Compound  Symmetry  Theory  ΔE_f [eV per atom]  expt.
intermetallic CrMnOsAl  No. 216  r2SCAN meta-GGA  -0.2  -
potassium palladium chromium fluoride (KPdCrF₆)  No. 166  r2SCAN+U  -2.5  -
BaMgZnP2  P-3m1  r2SCAN meta-GGA  -1.0  -
intermetallic SmAu₄Tl₂  No. 139  r2SCAN meta-GGA  -0.3  -
intermetallic TiZn  No. 123  DFT-LDA  -0.2  -
hexagonal Laves phase TiFe₂  -  DFT (PBE)  -0.3  formation enthalpy -81.6 kJ/mol (298 K, solution calorimetry in liquid Al)
CdGe₂I₆  No. 6  r2SCAN+D4  -0.4  -
Tl2PbSnSe4  C2  r2SCAN+rVV10  -0.5  -
calcium nickel arsenide (CaNi₅As₃)  No. 63  r2SCAN meta-GGA  -0.5  -
intermetallic Hf₂W₂Os₃  No. 139  r2SCAN meta-GGA  -0.3  -
Be6Nb2VN9  P1  r2SCAN meta-GGA  -1.1  -
CaU3Sb2Te3  P63/mcm  r2SCAN+rVV10  -1.0  -